Crystal & Symmetry & System & Functional & Volume [Å³ per atom] & experiment \\
\hline
Al$_2$Ga$_2$N$_3$P & No. 8 & - & r2SCAN & 13.0 & - \\
Li4CuBr5 & R3m & - & r2SCAN & 24.2 & - \\
Mg2Sc2Pt3 & R-3m & -1.5% biaxial strain in the (0001) plane & r2SCAN & 18.3 & - \\
indium antimonate (InSbO$_4$) & No. 65 & - & LDA & 12.4 & - \\
AlCrHf$_4$N$_2$ & No. 187 & - & MACE-MPA-0 (machine-learned potential) & 15.3 & - \\
Ga$_3$InP$_3$Sb & No. 156 & - & PET-MAD-S 1.6 (machine-learned potential) & 23.7 & - \\
SnCuSb$_2$ & No. 122 & - & BEEF-vdW & 31.4 & - \\
InBi & P4/nmm & +3% biaxial strain in the (100) plane & MACE-MPA-0 (machine-learned potential) & 32.8 & unstrained InBi (P4/nmm): volume = 29.88 Å³/atom (diffraction) \\
Zr$_3$ZnC$_2$ & No. 194 & - & PET-OMat-S (machine-learned potential) & 15.8 & - \\
CoRu$_3$WTi$_3$ & No. 99 & - & r2SCAN & 14.2 & - \\
SrRuFeP2 & I-4m2 & - & MS-B86bl & 17.6 & - \\
Fe$_5$B$_2$Si & No. 140 & uniaxial strain ∥ [100]: +0.8% & PBEsol & 9.4 & - \\
CdCoFe$_{14}$ & No. 65 & - & PBEsol & 11.4 & - \\
KBrI$_6$ & No. 166 & - & PBEsol & 46.2 & - \\
cubic sodium selenoantimonate & No. 217 & at p = 1.5 GPa & LDA & 23.2 & Na3SbSe4 (I-43m) at ambient pressure: volume = 26.38 Å³/atom (diffraction) \\
A15 Mo3Si & Pm-3n & +3% biaxial strain in the (001) plane & PET-OMAD-S (machine-learned potential) & 15.0 & unstrained Mo3Si (Pm-3n): volume = 14.61 Å³/atom (diffraction) \\
Bi$_2$PtCs$_2$ & No. 63 & - & MACE-MPA-0 (machine-learned potential) & 42.9 & - \\
C$_5$H$_6$N$_2$O$_4$ & No. 2 & at p = 6 GPa & r2SCAN+D3(BJ)-ATM & 7.6 & C5H6N2O4 (P-1) at ambient pressure: volume = 9.88 Å³/atom (293 K, diffraction) \\
SrAuAs & P-6m2 & +2.4% biaxial strain in the (0001) plane & HSE03+SOC & 25.9 & - \\
Sn$_3$Ge$_5$ & No. 215 & - & LDA & 25.9 & - \\
AlLiC & No. 194 & - & r2SCAN & 12.0 & - \\
MoW$_4$Nb$_2$Ta & No. 166 & - & HSE12s & 16.3 & - \\
SnTlSbBr$_6$ & No. 149 & -3.6% isotropic strain within the (0001) plane & r2SCAN & 37.8 & - \\
TaHf$_5$SiC$_3$ & No. 156 & - & MACE-MPA-0 (machine-learned potential) & 16.0 & - \\